First-principles data

DFT (PBEsol) run on Mg2SO in P4/mmm, F substituting for S, under +0.5% of biaxial strain in the (001) plane, 1 in 8 finished: unit-cell parameter a = 3.418 Å, lattice constant c = 4.722 Å, avg. dopant–NN distance (6 neighbors) = 2.322 Å, per-atom volume change ΔV/V_0 = -0.464 %
r2SCAN meta-GGA run on MgAlB4 in Immm, no. 71 finished: unit-cell parameter a = 3.039 Å, lattice parameter b = 5.249 Å, lattice constant c = 6.658 Å
DFT (PBEsol) run on TaGe2 in P3212, no. 153, As_Ge defect, 1 in 18 finished: unit-cell parameter a = 4.947 Å, lattice constant c = 6.740 Å, avg. dopant–NN distance (10 neighbors) = 2.784 Å, per-atom volume change ΔV/V_0 = 0.124 %
DFT (PBEsol) run on TaPbS2 in P63/mmc, Nb substituting for Ta, 12.5% Nb (remark: doubtful: differences from other cells or methods may come from unequal k-meshes, smearings or other settings) finished: unit-cell parameter a = 3.328 Å, lattice constant c = 17.77 Å, per-atom volume change ΔV/V_0 = 0.259 %
DFT (PBEsol) run on PdNiSi2 in Pmn21 finished: unit-cell parameter a = 3.388 Å, lattice parameter b = 5.368 Å, lattice constant c = 5.825 Å, D_calc = 6.939 g/cm³, mean nearest-neighbour distance = 2.332 Å, min. internuclear distance = 2.330 Å
DFT (PBE) run on MgZnO2 in P3m1, F substituting for O (next to 3 Mg and 1 Zn), 1 in 18 finished: unit-cell parameter a = 3.318 Å, lattice constant c = 5.234 Å, avg. dopant–NN distance (4 neighbors) = 2.187 Å, per-atom volume change ΔV/V_0 = 1.788 %
r2SCAN meta-GGA run on ordered In0.5Al0.5P0.5As0.5 in Pmm2, no. 25, Sn_Al defect, 1 in 8 finished: unit-cell parameter a = 4.127 Å, lattice parameter b = 4.112 Å, lattice constant c = 5.813 Å, avg. dopant–NN distance (4 neighbors) = 2.653 Å, per-atom volume change ΔV/V_0 = 2.128 %
r2SCAN meta-GGA run on Ti2NbN3 in I4/mmm, Sn substituting for Nb, 1 in 5 finished: unit-cell parameter a = 3.068 Å, lattice constant c = 12.89 Å, avg. dopant–NN distance (6 neighbors) = 2.139 Å, per-atom volume change ΔV/V_0 = 1.437 %
r2SCAN meta-GGA run on bcc Fe finished: unit-cell parameter a = 2.861 Å [lab value: a = 2.866 Å (bcc, powder XRD)]
DFT (PBEsol) run on A15 V3Ge in Pm-3n, In substituting for Ge, 1 in 8 finished: unit-cell parameter a = 4.732 Å, avg. dopant–NN distance (12 neighbors) = 2.733 Å, per-atom volume change ΔV/V_0 = 1.679 %
DFT (PBEsol) run on ordered Sc0.5In0.5N in P4/nmm, no. 129 finished: unit-cell parameter a = 3.228 Å, lattice constant c = 9.139 Å
DFT (PBE) run on Co2NiSi6 in I4/mmm, no. 139 finished: unit-cell parameter a = 3.797 Å, lattice constant c = 16.13 Å, D_calc = 4.927 g/cm³, mean nearest-neighbour distance = 2.312 Å, min. internuclear distance = 2.300 Å